r2SCAN predicts that a neutral sulfur vacancy (VS) (next to 3 Re) in MoRe<sub>3</sub>S<sub>4</sub>Te<sub>4</sub> in #160 (24 atoms per supercell) has a N(E) within ~0.4 eV of E<sub>F</sub> of 0.369 states/eV per atom.

LDA gives Ga<sub>3</sub>PO<sub>7</sub> in #160 a lattice parameter along the a axis of 7.843 Å, a c-axis lattice parameter of 6.702 Å, a calculated density of 4.914 g/cm^3, an average distance from each atom to its closest neighbor of 1.705 Å and an average distance from Ga to its 5 nearest neighbors of 1.917 Å. As measured, Ga3PO7 (R3m) has a = 7.885, c = 6.727 Å (trigonal) and a density of 4.807 g/cm³ (single crystal, 293 K, X-ray density, single-crystal XRD).

r2SCAN predicts that AlGaF6 in R-3 has a computed largest energy gap near the Fermi level of 6.631 eV and a computed E<sub>LUMO</sub> − E<sub>HOMO</sub> of 6.631 eV.

revPBE predicts that beta-SbO<sub>2</sub> (001) in #15 (thickness t = 6.5 Å) (remark: doubtful: it includes the strain energy of another functional's geometry) has a surface energy σ of 1.00 J/m².

MACE-MPA-0+D3(BJ) (machine-learned potential) predicts that YGa2Sc9N12 in C2/m has a bulk elastic modulus of 208 GPa.

PET-OMat-S (machine-learned potential) predicts that TiTaAl<sub>4</sub> (010) in #38 (thickness t = 5.9 Å) has a surface energy σ of 1.77 J/m².

PBEsol predicts that a neutral germanium vacancy (VGe) (site 3 of 4) in Sn<sub>3</sub>Ge<sub>5</sub> in #38 (32-atom supercell, Ge-rich conditions) (remark: doubtful: it includes the strain energy of another functional's geometry) has an energy of formation of 1.85 eV.

AM05+SOC predicts that Si substituting for Ge in MgY2Ge2 in P4/mbm (25% Si) has a N(E) within ~0.4 eV of E<sub>F</sub> of 0.326 states/eV per atom.

PBE gives TiVSi<sub>4</sub> (110) in #22 (thickness t = 6.1 Å) a computed energy gap of 0.00 eV.

r2SCAN predicts that WC-type WN (11-20) (thickness t = 8.6 Å) has a surface energy σ of 1.81 J/m².

PW91 gives η-AuSn<sub>4</sub> (001) in #68 (thickness t = 6.6 Å) a N(E) within ~0.2 eV of E<sub>F</sub> of 0.405 states/eV per atom.

PBE predicts that Cd2MgZnTe4 in I-4 has a hole eff. mass (directional harmonic avg.) of 0.222 m_0, a G<sub>H</sub> of 14.79 GPa, a Young's modulus (Voigt–Reuss–Hill average) of 39.14 GPa, a maximum zone-centre vibrational frequency of the computational cell of 244.5 1/cm, an energy relative to the composition-weighted average of CdZnTe<sub>2</sub> and CdMgTe<sub>2</sub> in their I-42d forms of 3.221 meV atom⁻¹ and a Poisson's ratio (Voigt–Reuss–Hill average) of 0.323.

PBE predicts that wurtzite InN in P63mc has a cell volume per atom of 16.0 Å^3/atom. In the lab, InN (P63mc) shows a volume of 15.39 Å³/atom (diffraction).

HSE06 gives MgCdCl₂Br₂ in No. 8 a computed smallest direct gap of 4.831 eV.

r2SCAN gives the (010) surface of SnGe2SeTe2 in Cm (10.4 Å film) (remark: doubtful: it includes the strain energy of another functional's geometry) a surface energy σ of 0.27 J/m².

LDA predicts that Ti<sub>4</sub>Ta<sub>2</sub>MoWSi<sub>8</sub> in #38 (remark: doubtful: it includes the strain energy of another functional's geometry) has an energy relative to the composition-weighted average of Ti<sub>2</sub>TaMoSi<sub>4</sub> and Ti<sub>2</sub>TaWSi<sub>4</sub> in their Pmm2 forms of -0.270 meV atom⁻¹.

PBEsol predicts that MnCu in #166 (remark: doubtful) has a lattice parameter along the a axis of 2.441 Å, a c-axis lattice parameter of 12.72 Å, a calculated density of 8.989 g/cm^3, an average distance from each atom to its closest neighbor of 2.441 Å and a min. internuclear distance of 2.441 Å.

PET-OMAD-S (machine-learned potential) gives carbon on the germanium site (CGe) (next to 4 Ge) in Si<sub>5</sub>Ge<sub>4</sub>Sn in #44 (1-in-20 replacement) a substitution energy E<sub>sub</sub> of 1.86 eV.

r2SCAN+rVV10 gives SnSi5 in Imm2 (remark: doubtful: it includes the strain energy of another functional's geometry) a heat of formation of 0.08 eV/atom.

PET-OMAD-S (machine-learned potential) gives wurtzite AlAs a cell volume per atom of 22.9 Å^3/atom. Experiment gives AlAs (F-43m) a volume of 22.67 Å³/atom (diffraction).

r2SCAN predicts that phosphorus on the sulfur site (PS) (site 1 of 3) in Pt<sub>4</sub>S<sub>3</sub>Se<sub>5</sub> in #156 (1-in-9 replacement) has a N(E) within ~0.4 eV of E<sub>F</sub> of 0.142 states/eV per atom.

PBE predicts that Zr<sub>6</sub>CN<sub>5</sub> (010) in #65 (thickness t = 20.6 Å) (remark: doubtful: it includes the strain energy of another functional's geometry) has a surface energy σ of 1.29 J/m².

PBEsol gives β-Sn (110) (thickness t = 10.3 Å) an average distance from each atom to its closest neighbor of 2.965 Å, a separation of the film's two opposite outermost atomic planes of 8.077 Å and a min. internuclear distance of 2.948 Å.

PBEsol predicts that phosphorus on the silicon site (PSi) (site 3 of 5) in Sn<sub>2</sub>Ge<sub>5</sub>Si<sub>5</sub> in #6 (1-in-10 replacement) (remark: doubtful) has a substitution energy E<sub>sub</sub> of -0.13 eV.

r2SCAN gives body-centered cubic W (110) (thickness t = 6.7 Å) a computed energy gap of 0.00 eV. As measured, bulk W (Im-3m) has a band gap of 0 eV (a metal, no gap).

LDA+SOC gives an ultrathin sheet of HfSeTe in #156 (4-layer-thick film) (remark: doubtful) an E<sub>vac</sub> − E<sub>F</sub> of 4.97 eV.

PBE predicts that NbAsP (100) in #12 (thickness t = 16.1 Å) has an E<sub>vac</sub> − E<sub>F</sub> of 4.66 eV.

rev-vdW-DF2 gives a sheet of GeSb2Te4 in R3m (2 layers) (remark: doubtful) an E<sub>vac</sub> − E<sub>F</sub> of 4.39 eV.

r2SCAN gives MnCoNi<sub>6</sub> in #123 a N(E) within ~0.4 eV of E<sub>F</sub> of 0.735 states/eV per atom, a spin polarization near E<sub>F</sub> of -59.31 % and a maximum local spin moment of 3.619 μB.

PBE predicts that a neutral barium vacancy (VBa) in Ba<sub>2</sub>ZrTiO<sub>6</sub> in #225 (40 atoms per supercell) (remark: doubtful) has a total spin moment m<sub>s</sub> of the cell of 0.001 μB.

PBE0@PBE predicts that Ge<sub>8</sub>S<sub>4</sub>Te<sub>3</sub>Se in #8 has a computed energy gap of 1.68 eV.

PBE gives HfZrO<sub>4</sub> (010) in #11 (thickness t = 3.6 Å) a computed energy gap of 3.65 eV.